Calculated properties

According to HSE06, Al₂CaO₄ (P2₁) has a computed direct gap Eg^dir of 6.12 eV.
At the r2SCAN level, CoTa₂ (I4/mcm) shows a cell volume per atom of 15.3 A^3/atom. When it is measured, the volume is 15.49 Å³/atom (diffraction).